Calculated properties

Calculations on hcp Y (P63/mmc, no. 194) with HSE06 hybrid DFT yield an average volume per atom of 33.7 Å^3/atom. In the lab, it shows a volume of 33.01 Å³/atom (diffraction).

Calculations on Nb2PN (P63/mmc, no. 194) with DFT (PBEsol) yield an average volume per atom of 13.1 Å^3/atom.

Calculations on WAs (Pnma, no. 62) with DFT (PBEsol) yield an average volume per atom of 16.0 Å^3/atom.

With DFT (PBEsol), we obtain for Ni8N (Fm-3m, no. 225) an average volume per atom of 10.0 Å^3/atom.

With r2SCAN meta-GGA, we obtain for AgCu2I4 (P-42m, no. 111) an average volume per atom of 32.5 Å^3/atom.

Calculations on Ca3MgN (Pm-3m) with DFT (PBEsol) yield an average volume per atom of 24.3 Å^3/atom.

With DFT (PBEsol), we obtain for ZnGeP2 (R3m) an average volume per atom of 19.9 Å^3/atom. Measurements on ZnGeP2 (I-42d) find a volume of 20.05 Å³/atom (diffraction).

With r2SCAN meta-GGA, we obtain for BaSrMgZnN (Pmmm) (3 + 3 superlattice) an average volume per atom of 25.9 Å^3/atom.

With HSE06 hybrid DFT, we obtain for CaRhSiN (P4/nmm, no. 129) an average volume per atom of 15.6 Å^3/atom.

Calculations on Ta2NiIrP2 (Pmn21, no. 31) (2 + 2 superlattice) with DFT (PBEsol) yield an average volume per atom of 13.5 Å^3/atom.

With DFT (PBEsol), we obtain for Mn2FeIr2CoAlGa (P-4m2, no. 115) (2 + 2 superlattice) an average volume per atom of 12.4 Å^3/atom.

Calculations on Os2MnCoSn8 (P422, no. 89) (1 + 1 superlattice) with SevenNet-0 (machine-learned potential) yield an average volume per atom of 20.0 Å^3/atom.

Calculations on rock-salt PbSe (Fm-3m) with DFT (PBEsol) yield an average volume per atom of 28.4 Å^3/atom. In experiments on it, the volume is 28.71 Å³/atom (diffraction).

Calculations on Co3Ni (P4/mmm, no. 123) with EAM (force field) yield an average volume per atom of 11.1 Å^3/atom.

Calculations on Ta2MoFe (P4/mmm) with MACE-MPA-0 (machine-learned potential) yield an average volume per atom of 15.7 Å^3/atom.

With r2SCAN meta-GGA, we obtain for ordered Hg0.5Cd0.5S0.5Te0.5 (R3m, no. 160) an average volume per atom of 30.4 Å^3/atom.

Calculations on YGa2Sb (P4/mmm, no. 123) with r2SCAN meta-GGA yield an average volume per atom of 21.9 Å^3/atom.

With DFT (PBEsol), we obtain for Mn2Co4AlGe (P4/mmm, no. 123) (1 + 1 superlattice) an average volume per atom of 11.2 Å^3/atom.

Calculations on Ti2AgAu (P2/m, no. 10) (4 + 4 superlattice) with EAM (force field) yield an average volume per atom of 17.8 Å^3/atom.

Calculations on LaAuO3 (Ama2) with r2SCAN meta-GGA yield an average volume per atom of 15.1 Å^3/atom. Measurements on LaAuO3 (Pbcm) find a volume of 15.02 Å³/atom (diffraction).

With MACE-MPA-0 (machine-learned potential), we obtain for PtPdCo3 (Imm2, no. 44) an average volume per atom of 13.1 Å^3/atom.

Calculations on BaEuCu2Se2F2 (P4mm, no. 99) (1 + 1 superlattice) with SevenNet-0 (machine-learned potential) yield an average volume per atom of 19.4 Å^3/atom.

Calculations on AgAuF4 (Pmmn, no. 59) (2 + 2 superlattice) with r2SCAN+D3(BJ) yield an average volume per atom of 14.7 Å^3/atom. Experimentally, AgAuF4 (I4/mcm) has a volume of 15.12 Å³/atom (diffraction).

With r2SCAN meta-GGA, we obtain for ScTiAu2 (Pmm2, no. 25) (3 + 3 superlattice) (remark: doubtful) an average volume per atom of 18.1 Å^3/atom.

Calculations on Cr2Mn3In (P4/mmm) with r2SCAN meta-GGA yield an average volume per atom of 12.3 Å^3/atom.

Calculations on VGe2 (I4/mmm) with DFT-LDA yield an average volume per atom of 13.9 Å^3/atom.

Calculations on BaSrMg2P2H2 (P3m1) (2 + 2 superlattice) with DFT (PBEsol) yield an average volume per atom of 19.2 Å^3/atom.

With GFN1-xTB (tight binding), we obtain for wurtzite InAs an average volume per atom of 28.1 Å^3/atom. In the lab, InAs (F-43m) shows a volume of 27.79 Å³/atom (diffraction).

With r2SCAN meta-GGA, we obtain for Co3Ni3Pt2 (Pmmm) (1 + 1 superlattice) an average volume per atom of 12.0 Å^3/atom.

Calculations on YGaSi2 (P4/mmm, no. 123) with DFT (PBEsol) yield an average volume per atom of 17.7 Å^3/atom.

With DFT (PBEsol), we obtain for Ir4Co3Ni3 (P4/mmm, no. 123) (1 + 1 superlattice) an average volume per atom of 11.9 Å^3/atom.

With r2SCAN meta-GGA, we obtain for ordered Ba0.5Sr0.5InSnH (Pm, no. 6) (1 + 1 superlattice) an average volume per atom of 25.8 Å^3/atom.